Computed values

compound & symmetry & case & measured & method & result \\
\hline
Hf2Nb2CN2 & C2 & - & - & DFT-r2SCAN & cell length a 6.341 Å; lattice constant b 8.952 Å; c lattice constant 4.444 Å \\
GeSe2 & C2/m, No. 12 & point defect Cl_Se, 1 in 24 & - & r2SCAN+D3(BJ) & cell length a 11.04 Å; lattice constant b 6.135 Å; c lattice constant 6.200 Å; doped-site bond distance d_avg, averaged over the 2 nearest neighbours 2.451 Å; per-atom volume change ΔV/V_0 -0.908 % \\
TaZr2HfS8 & C2/m, No. 12 & point defect Se_S (site 3 of 4), 1 in 16 & - & r2SCAN+D3(BJ) & cell length a 24.36 Å; lattice constant b 3.579 Å; c lattice constant 6.217 Å; doped-site bond distance d_avg, averaged over the 3 nearest neighbours 2.665 Å; per-atom volume change ΔV/V_0 0.818 % \\
Ni2AgAl3 & P3m1 & - & - & DFT-r2SCAN & cell length a 2.777 Å; c lattice constant 12.39 Å; crystal density 6.145 g/cc; mean nearest-neighbor separation 2.486 Å; shortest interatomic distance d_min 2.405 Å \\
V2MgO4 & I41/amd, No. 141 & - & - & DFT-r2SCAN & cell length a 5.854 Å; c lattice constant 8.577 Å \\
In4NAs3 & P21, No. 4 & point defect Al_In (site 2 of 4), 1 in 16 & - & DFT-r2SCAN & cell length a 7.098 Å; lattice constant b 7.055 Å; c lattice constant 7.157 Å; doped-site bond distance d_avg, averaged over the 2 nearest neighbours 1.973 Å; per-atom volume change ΔV/V_0 -1.430 % \\
Au7InGe2 & I4/mmm, No. 139 & point defect Ni_Au (4-fold site), 7.14% Ni & - & DFT-r2SCAN & cell length a 4.370 Å; c lattice constant 19.38 Å; doped-site bond distance d_avg, averaged over the 4 nearest neighbours 2.444 Å; per-atom volume change ΔV/V_0 -2.574 % \\
Ga2Sr3As4 & C2/c, No. 15 & - & - & DFT-r2SCAN & cell length a 13.55 Å; lattice constant b 10.52 Å; c lattice constant 6.838 Å \\
MoNb2HfC4 & C2/m, No. 12 & - & - & DFT-r2SCAN & cell length a 10.50 Å; lattice constant b 3.166 Å; c lattice constant 5.516 Å; crystal density 9.348 g/cc; mean nearest-neighbor separation 2.213 Å; β (conventional cell) 99.99 ° \\
A15 Nb3Te & - & point defect I_Te, 1 in 8 & - & DFT-r2SCAN & cell length a 5.270 Å; doped-site bond distance d_avg, averaged over the 12 nearest neighbours 2.956 Å; per-atom volume change ΔV/V_0 0.052 % \\
Bi3Ba4KO & Fmmm, No. 69 & point defect Eu_Ba, 1 in 16 & - & DFT-PBEsol & cell length a 12.58 Å; lattice constant b 12.61 Å; c lattice constant 16.49 Å; average nearest-neighbor distance at the doped site 2.243 Å; per-atom volume change ΔV/V_0 -1.105 % \\
Ga4Pd3Y & P4/mmm, No. 123 & point defect Zn_Ga, 1 in 16 & - & DFT-r2SCAN & cell length a 4.101 Å; c lattice constant 8.584 Å; doped-site bond distance d_avg, averaged over the 4 nearest neighbours 2.559 Å; per-atom volume change ΔV/V_0 -0.069 % \\
PtSeTe & C2/m, No. 12 & - & - & r2SCAN+D3(BJ) & cell length a 12.50 Å; lattice constant b 3.892 Å; c lattice constant 12.42 Å \\
Mo7TaN8 & Cm, No. 8 & - & - & DFT-r2SCAN & cell length a 10.06 Å; lattice constant b 5.751 Å; c lattice constant 5.629 Å \\
Ga2In2P3Sb & P3m1, No. 156 & - & - & DFT-r2SCAN & cell length a 4.108 Å; c lattice constant 13.73 Å \\
Na2H4BO4Cl & P4/nmm, No. 129 & - & a = 7.26, c = 4.847 Å (diffraction) & DFT-r2SCAN & cell length a 7.222 Å; c lattice constant 4.799 Å \\